DFT results

## MnAuLi (space group I4mm)
PBEsol+DMFT results
max. long-lived d moment (PM state): 3.791 μB
largest equal-time local magnetic moment of any d shell: 3.868 μB

## TiIr2 (space group Pnma)
optB88-vdW results
electronic DOS in a window of about ±0.4 eV centered on the Fermi energy: 0.696 states/eV per atom
structural energy difference relative to the Cmmm form: 39.28 meV atom⁻¹

## In2PAs (space group Pm)
DFT-PBEsol results
heat of formation: -0.2 eV per atom

## Rh4PdSi2 (space group R-3m)
MACE-MPA-0 (machine-learned potential) results
elastic stiffness c44: 79.65 GPa
Poisson's ratio νH in the Hill approximation: 0.423
longitudinal sound velocity vl (polycrystalline): 5.002 km/s
S-wave velocity of the polycrystalline material: 1.831 km/s
θD^el: 254.3 K

## Sc4Fe (space group I4/m)
PET-OMat-S (machine-learned potential) results
remark: without LO-TO splitting
highest-frequency Γ mode without LO–TO splitting: 245 cm⁻¹

## copper(I) sulfate (space group P2/c)
r2SCAN+D3(BJ) results
volume: 12 Å³/atom

## Na2H4ScO4Cl (space group P4/nmm), lattice parameters set to Na2H4AlO4Cl values
GW (G0W0 from r2SCAN) results
theoretical band gap Eg: 7.4 eV

## SrWO4 (space group I41/amd)
SevenNet-0 (machine-learned potential) results
K0: 59 GPa
experimental value: SrWO4 (scheelite, I41/a): bulk modulus 63 GPa (powder, ADXRD in diamond-anvil cell)

## Al6N5Sb (space group R3)
vdW-DF2 results
heat of formation: -1.0 eV per atom

## theta-tantalum nitride, (10-10)-plane biaxial strain: -3.6%
DFT-HSE06 results
strain-induced change in total energy: 82.04 meV atom⁻¹
mean biaxial stress (tension positive): -36.38 GPa

## TiAuNiGa (space group F-43m), lattice parameters set to TiPdNiGa values
AM05 results
magnetic moment: 0.0 μB per atom

## LaY3Hf4O14 (space group R-3m), (0001) plane strained biaxially by -1.5%, remaining dimensions unchanged
DFT-HSE06 results
average nearest-neighbour interatomic distance: 2.096 Å
shortest Y–neighbor distance in the first coordination shell: 2.213 Å
longest Y–neighbour distance in the first coordination sphere: 2.500 Å

## PdLi6 (space group R-3m)
DFT-r2SCAN results
electronic DOS in a window of about ±0.2 eV centered on the Fermi energy: 0.337 states/eV per atom

## Sr2GaP2O8F2 (space group P21/c), (001)-plane biaxial strain: +0.75%
DFT-HSE06 results
volume: 13 Å³/atom

## In6Al2O (space group Fm-3m), lattice parameters set to Y6Al2O values
DFT-HSE06 results
electronic DOS in a window of about ±0.2 eV centered on the Fermi energy: 0.399 states/eV per atom

## ZrV3N4 (space group Cmmm)
MACE-MPA-0 (machine-learned potential) results
remark: without LO-TO splitting
highest-frequency Γ mode without LO–TO splitting: 542 cm⁻¹